With r²SCAN+U, we obtain for Fe8O9 [P-1] an average volume per atom of 10.5 Å³ per atom.

Calculations on β-brass (ZnCu) [Pm-3m] with r²SCAN yield an average volume per atom of 12.4 Å³ per atom. In experiments on ZnCu (Pm-3m), the volume is 12.77 Å³/atom (diffraction).

Calculations on Mo2WSnO8 [C2/m] with r²SCAN yield an average volume per atom of 11.3 Å³ per atom.

Calculations on Ti6CsGe6Te6 [Fmmm] with r²SCAN yield an average volume per atom of 26.8 Å³ per atom.

Calculations on W3TiP4 [P-6m2] with r²SCAN yield an average volume per atom of 15.8 Å³ per atom.

With r²SCAN, we obtain for Ir6Ta7B8 [P6/m] an average volume per atom of 11.9 Å³ per atom.

Calculations on AlBe6CuSe8 [P-42m] with HSE06 yield an average volume per atom of 18.2 Å³ per atom.

Calculations on Zr4Ca3NaN8 [R-3m] with PBEsol yield an average volume per atom of 13.0 Å³ per atom.

Calculations on RuO4 (ruthenium(VIII) oxide) [C2/c] with optB86b-vdW yield an average volume per atom of 15.4 Å³ per atom.

Calculations on tetragonal β-bismuth(III) oxide with r²SCAN+rVV10 yield an average volume per atom of 16.7 Å³ per atom. As measured, it has a volume of 16.88 Å³/atom (diffraction).

Calculations on HfZr5N8 [Cm] with r²SCAN yield an average volume per atom of 12.2 Å³ per atom.

Calculations on InZnON [Pca21] with r²SCAN yield an average volume per atom of 13.7 Å³ per atom.

With r²SCAN+rVV10, we obtain for YTh2Sn2S3 [I4/mmm] an average volume per atom of 23.8 Å³ per atom.

With r²SCAN+D4, we obtain for ZrTe5 (zirconium pentatelluride) [Cmcm] an average volume per atom of 34.4 Å³ per atom.

With r²SCAN, we obtain for MgAg2SiO4 [I-4] an average volume per atom of 12.9 Å³ per atom.

Calculations on Zn3Be2S5 [Cm] with HSE06 yield an average volume per atom of 17.5 Å³ per atom.

Calculations on InBa2Sb3Te [Cm] with r²SCAN yield an average volume per atom of 36.4 Å³ per atom.

With r²SCAN, we obtain for VNbTiO6 [P21] an average volume per atom of 10.9 Å³ per atom.

With HSE06, we obtain for Be5Si2N6 [Cm] an average volume per atom of 7.7 Å³ per atom.

With r²SCAN+rVV10, we obtain for GeNbTe [P4/nmm] an average volume per atom of 21.9 Å³ per atom.

Calculations on TaCu3O4 [Cmmm] with r²SCAN yield an average volume per atom of 14.0 Å³ per atom.

Calculations on TiBiY4Te4 [I4/m] with r²SCAN yield an average volume per atom of 29.0 Å³ per atom.

Calculations on Fe3Co2 [R-3m] with r²SCAN yield an average volume per atom of 11.4 Å³ per atom.

With r²SCAN, we obtain for Cu5LiCs2Se6 [P42/nnm] an average volume per atom of 23.2 Å³ per atom.

With r²SCAN, we obtain for NiAs-type SnIr an average volume per atom of 19.4 Å³ per atom. Experimentally, SnIr (P63/mmc) has a volume of 19.05 Å³/atom (diffraction).

With r²SCAN+rVV10, we obtain for InRbTe2 [I4/mcm] an average volume per atom of 35.9 Å³ per atom.

With HSE06+D3, we obtain for Mo2SiSe4S2 [P-3m1] an average volume per atom of 18.2 Å³ per atom.

With r²SCAN, we obtain for Ru4NdLa4As2P2O6 [I4mm] an average volume per atom of 17.7 Å³ per atom.

Calculations on Sc4SeS4 [C2/m] with r²SCAN yield an average volume per atom of 20.3 Å³ per atom.

With HSE06+D3, we obtain for ZnCl2 (zinc dichloride) [Ibam] an average volume per atom of 25.7 Å³ per atom. When ZnCl2 (P21/c) is measured, the volume is 25.33 Å³/atom (diffraction).

Calculations on CuLiO2 [C2/m] with r²SCAN+U+rVV10 yield an average volume per atom of 9.1 Å³ per atom.

Calculations on CuCaB3As [I4/mmm] with r²SCAN yield an average volume per atom of 13.0 Å³ per atom.